Simulation summary

compound & symmetry & system & experimental value & method & remark & result \\
\hline
monoclinic strontium zirconium trioxide (SrZrO3) & C2/c, No. 15 & - & SrZrO3 (Pnma): volume = 13.79 Å³/atom (diffraction) & r²SCAN & - & mean atomic volume 15.6 Å^3/atom \\
monoclinic As1 Br2 I1 Zn3 & Pm, No. 6 & neutral bromine on the arsenic site, 28-atom supercell, elemental reference states & - & PET-MAD-S 1.6 (machine-learned potential) & - & E_form 1.31 eV \\
tetragonal La1 Mo2 O8 Y1 & I-4m2, No. 119 & - & - & PBEsol & - & near-Fermi-level density of states (DOS, window half-width ≈ 0.4 eV) 0.534 states/eV per atom; DOS spin polarization near EF 56.30 %; largest normal-mode wavenumber at the simulation cell's Brillouin-zone center 845.8 cm^-1; highest spin moment of any atom 0.505 μ_B \\
monoclinic manganese gallium oxide (MnGa2O4) & C2/m, No. 12 & (110) surface, slab thickness = 5.7 Å & - & HSE06 & not the ground state & surface energy γ 0.80 J m-2 \\
orthorhombic Bi4 F1 O19 Rb4 Sr8 & Fmmm, No. 69 & - & - & r²SCAN & - & lattice parameter a 8.585 angstrom; length of lattice vector b 12.68 angstrom; lattice constant c 23.30 angstrom \\
BaCdO2 & Pnma & (001) surface, 11.9 Å film & - & HSE06 & - & surface energy γ 0.80 J m-2 \\
Mg5Rh4Pt & P4/mmm & (110) surface, 8.7 Å film & - & HSE06 & - & vacuum work function 4.28 eV \\
rhombohedral Cu2 Pt1 Rh1 & R3m, No. 160 & - & - & PBEsol & - & mean atomic volume 13.1 Å^3/atom \\
orthorhombic Hf1 Pt1 Si1 & Pnma, No. 62 & iridium atom occupying a platinum lattice site, 1/8 substitution & - & r²SCAN+rVV10 & doubtful: it includes the strain energy of another functional's geometry & substitution energy 0.07 eV \\
orthorhombic Al3 Pt1 Y4 & Pmm2, No. 25 & neutral aluminum vacancy (site 2 of 3), 32-atom supercell, elemental reference states & - & SevenNet-0 (machine-learned potential) & - & E_form 1.38 eV \\
orthorhombic lanthanum orthotantalate(110) slab & - & slab thickness = 11.4 Å & - & r²SCAN & - & E_vac − E_CBM 1.43 eV \\
tetragonal C5 Hf1 Zr4 & I4/mmm, No. 139 & - & - & PET-OMat-S (machine-learned potential) & - & frequency of the lowest Γ-point optical mode (negative values denote imaginary frequencies) 102.5 cm^-1 \\
rhombohedral C1 Hf4 N6 Ti3 & R3m, No. 160 & tin atom occupying a titanium lattice site (site 1 of 3), 16.7% Sn-doped & - & r²SCAN+rVV10 & - & near-Fermi-level density of states (DOS, window half-width ≈ 0.4 eV) 0.291 states/eV per atom \\
MgZnS2 & P3m1 & (11-20) surface, 9.7 Å film & - & mBEEF & - & VBM depth below vacuum 6.74 eV \\
tetragonal Co1 Rh1(110) slab & I4_1/amd, No. 141 & slab thickness = 7.7 Å & - & PBEsol & - & near-Fermi-level density of states (DOS, window half-width ≈ 0.2 eV) 1.714 states/eV per atom; DOS spin polarization near EF -12.85 %; highest spin moment of any atom 1.965 μ_B \\
rhombohedral Cd3 Se2 Te3 Zn2(11-20) slab & R3m, No. 160 & slab thickness = 6.5 Å & - & PBEsol & - & VBM depth below vacuum 5.38 eV \\
monoclinic Cd2 S5 Zn3(010) slab & Cm, No. 8 & slab thickness = 7.8 Å & - & HSE06 & - & E_vac − E_CBM 3.57 eV \\
monoclinic La1 Nb1 O6 Ti1 & C2, No. 5 & fluorine atom occupying an oxygen lattice site (site 2 of 6), 1/24 substitution & - & HSE06 & - & substitution energy 0.00 eV \\
Ta2Nb2TiC5 & R3m & neutral Ta-on-Nb antisite (site 1 of 2), 40-atom cell, from the pure elements & - & HSE06 & doubtful: it includes the strain energy of another functional's geometry & E_form -0.12 eV \\
monoclinic Au3 Pd4 Sn2(010) slab & C2/m, No. 12 & slab thickness = 8.3 Å & - & PBEsol & doubtful & near-Fermi-level density of states (DOS, window half-width ≈ 0.2 eV) 0.380 states/eV per atom \\
trigonal O6 Sn1 Sr1 Te1(11-20) slab & P312, No. 149 & slab thickness = 10.7 Å & - & r²SCAN & - & VBM depth below vacuum 7.05 eV \\
monoclinic Se2 Te1 & C2/m, No. 12 & isolated sheet, 1-layer & - & r²SCAN+D3(BJ) & - & reciprocal of the direction-averaged inverse hole effective mass 0.491 m0 \\
InSiTe3 & P-31m & Bi substituting for Si, 25% Bi & - & M06-SX & doubtful: a hybrid seldom loses a moment, so this one has probably kept a false state from its start & calculated energy gap between occupied and unoccupied states 0.000 eV; net spin magnetic moment per cell 0.000 μ_B; highest spin moment of any atom 0.000 μ_B \\
monoclinic Cl1 F3 H2 Na6 & Cm, No. 8 & - & - & SevenNet-l3i5 (machine-learned potential) & - & vt (polycrystal) 3.009 km/s; θD from elastic constants 402.0 K \\
Zr3Ir2RhAl3 & P-62m & (10-10) surface, 12.2 Å film & - & PBEsol & - & near-Fermi-level density of states (DOS, window half-width ≈ 0.2 eV) 0.707 states/eV per atom \\
monoclinic Mo3 Nb1 S4 Se4 & Cm, No. 8 & isolated sheet, 1-layer & - & HSE06+D3(BJ) & - & near-Fermi-level density of states (DOS, window half-width ≈ 0.2 eV) 0.199 states/eV per atom \\
rhombohedral Ba1 Cu1 Ir1 Ni1 & R3m, No. 160 & - & - & HISS & - & near-Fermi-level density of states (DOS, window half-width ≈ 0.2 eV) 0.248 states/eV per atom; mean Fermi velocity ⟨vF⟩ 6.371 10⁵ m/s \\
monoclinic Fe4 Ta4 Ti1 V3 & P2/m, No. 10 & - & - & PET-OMat-S (machine-learned potential) & - & vt (polycrystal) 2.530 km/s; θD from elastic constants 349.2 K \\
tetragonal Co8 Ta1 & I4/mmm, No. 139 & - & - & HSEsol & - & net magnetization 1.46 μ_B/atom \\
rhombohedral Pt3 Ru2(10-11) slab & R-3m, No. 166 & slab thickness = 9.4 Å & - & optB88-vdW & - & vacuum work function 5.35 eV \\
monoclinic Cd2 Fe7 Mn1 Ta2 & Pm, No. 6 & - & - & PBEsol & - & mean atomic volume 12.8 Å^3/atom \\
monoclinic Al1 Ba2 Li1 S4(100) slab & P2_1/m, No. 11 & slab thickness = 13.7 Å & - & vdW-DF3-opt2 & - & calculated bandgap 1.88 eV \\